Calculated properties

Calculations on CuNaCsSe<sub>3</sub> [P-62m] with r2SCAN meta-GGA yield a density ρ of 3.86 g/cm^3, a formation energy ΔE<sub>cp</sub> relative to the most competing phases of 186 meV per atom, a cohesive energy (E<sub>coh</sub>) of 2.84 eV/atom and a DOS(E<sub>F</sub>) of 0.08 per eV per atom.
With r2SCAN meta-GGA, we obtain for TaHfSi [Pnma] an enthalpy of formation of -0.74 eV/atom.
With r2SCAN meta-GGA, we obtain for RhKF<sub>6</sub> [R-3] a density ρ of 3.71 g/cm^3, a formation energy ΔE<sub>cp</sub> relative to the most competing phases of -61 meV per atom and a cohesive energy (E<sub>coh</sub>) of 3.51 eV/atom.
With r2SCAN meta-GGA, we obtain for B2 TiZn [Pm-3m] a cell volume per atom of 15.2 Å^3/atom.
With r2SCAN meta-GGA, we obtain for ThSbS [P4/nmm] a cell volume per atom of 25.2 Å^3/atom.
With HSE06 hybrid DFT, we obtain for CsCl [P-6m2] a computed E<sub>g</sub> (direct) of 6.22 eV. Experiment gives CsCl (Pm-3m) a band gap of 8.3 eV.
Calculations on NpGd<sub>2</sub>CeO<sub>6</sub> [Pm] with r2SCAN meta-GGA yield a density ρ of 8.78 g/cm^3, a formation energy ΔE<sub>cp</sub> relative to the most competing phases of 36 meV per atom and a cohesive energy (E<sub>coh</sub>) of 6.93 eV/atom.
With DFT (PBE), we obtain for InAuLa<sub>2</sub> [Fm-3m] a total magnetic moment per atom of 0.05 μ_B/atom.
Calculations on AgMn<sub>2</sub>Li<sub>4</sub>As<sub>3</sub> [Imm2] with r2SCAN meta-GGA yield a computed E<sub>g</sub> (direct) of 1.08 eV.
With DFT (PBE), we obtain for PbF<sub>2</sub> [P4<sub>2</sub>/mnm] a cell volume per atom of 21.3 Å^3/atom. When PbF2 (Fm-3m) is measured, the volume is 17.46 Å³/atom (diffraction).
Calculations on Al<sub>6</sub>Co<sub>3</sub>Ce [Pmma] with r2SCAN meta-GGA yield a total magnetic moment per atom of 0.12 μ_B/atom.
Calculations on OsFeMg<sub>2</sub>O<sub>6</sub> [R3] with r2SCAN meta-GGA yield an enthalpy of formation of -1.99 eV/atom.
With HSE06 hybrid DFT, we obtain for SrCdO2 [Pmmn] a computed E<sub>g</sub> (direct) of 3.42 eV, a density ρ of 6.46 g/cm^3 and a formation energy ΔE<sub>cp</sub> relative to the most competing phases of 16 meV per atom.
Calculations on MnLi<sub>2</sub>Cl<sub>4</sub> [I4/mmm] with PBEsol+DMFT at 600 K, paramagnetic yield a maximum persistent local magnetic moment along one axis in the paramagnetic state (DMFT) of 4.9 Bohr magnetons and a DMFT band gap in the paramagnetic phase of 4.8 eV.
With r2SCAN meta-GGA, we obtain for GaNaCs<sub>2</sub>F<sub>6</sub> [Fm-3m] an enthalpy of formation of -3.07 eV/atom.
With PBE linear response, we obtain for MnMgGe [P4/nmm] (transition: Néel) a linear-response Curie–Weiss temperature Θ<sub>CW</sub> of 1532 K.